Computed values

ZrSSe, sheet; DFT-PBEsol (remark: doubtful); valence band maximum below the vacuum level: 6.46 eV
CsO$_{3}$Cl [Pmn2$_{1}$, orthorhombic], +3% (100) biaxial strain; DFT-PBE; strain energy E$_{s}$: 0.578 meV/atom; mean in-plane stress σ$_{∥}$ (positive = tensile): 0.238 GPa
Li2CuAs [Fm-3m]; DFT (LDA) (remark: without LO-TO splitting); ω$_{max}$(Γ): 406 cm^-1
hafnium germanate [I$\bar{4}$m2, tetragonal]; SevenNet-l3i5 (machine-learned potential); mean atomic volume: 12.6 Å^3/atom; vs measured: HfGeO4 (I41/a): volume 10.34 Å³/atom (diffraction)
CaMn$_{3}$Ni$_{4}$O$_{12}$ [Im$\bar{3}$, cubic]; PBE+U; maximum site-projected spin moment: 3.900 μB
TaSnSe4 [P-3m1]; DFT-r2SCAN (remark: doubtful: it includes the strain energy of another functional's geometry); formation energy per atom: -0.61 eV per atom
corundum-type gallium oxide, +2.4% uniaxial strain parallel to [11$\bar{2}$0]; PBE+D3(BJ); computed electronic band gap: 2.61 eV; vs measured: unstrained Ga2O3 (α, corundum, R-3c): band gap 5.1 eV
antimony selenide, two-dimensional crystal; PBE+SOC; valence band maximum below the vacuum level: 5.48 eV
SnSiGe$_{2}$ [P$\bar{4}$m2, tetragonal], +3.6% axial strain along [001] at fixed cross-section; WC; computed electronic band gap: 0.00 eV
Zr$_{2}$Cr$_{6}$Fe$_{11}$ [R$\bar{3}$m, rhombohedral]; DFT-PBE; net spin moment: 0.86 μB per atom
vanadium monoboride [Fm$\bar{3}$m, cubic], -2.25% uniaxial strain parallel to [110]; AM05 (remark: doubtful: it includes the strain energy of another functional's geometry); strain energy E$_{s}$: 8.957 meV/atom
cubic double perovskite strontium chromium rhenium oxide, -1% (001) biaxial strain; DFT-PBE (remark: doubtful); net spin moment: 0.10 μB per atom; vs measured: Sr2CrReO6 (Fm-3m): saturation moment per atom 0.129 μB (film, magnetometry)
InLiO [P4/mmm, tetragonal], at 7.5 gigapascals; DFT-PBEsol (remark: without LO-TO splitting); ω$_{max}$(Γ): 391 cm^-1
SnGe$_{2}$O$_{6}$ [C222, orthorhombic], at the lattice parameters of SnSi$_{2}$O$_{6}$; PBE+D3; computed minimum direct energy gap: 2.843 eV
Ge2SiN4 [I-42d]; DFT-PBEsol; cell length a: 6.758 Å; unit-cell parameter c: 6.638 Å; D$_{calc}$: 5.026 g/cm^3; mean nearest-neighbour distance: 1.779 Å; shortest bond length from Ge to its first coordination sphere: 1.858 Å; longest Ge–neighbour distance in the first coordination sphere: 1.859 Å
MgCdZn$_{2}$O$_{4}$ [Pm, monoclinic]; SCAN; computed electronic band gap: 1.22 eV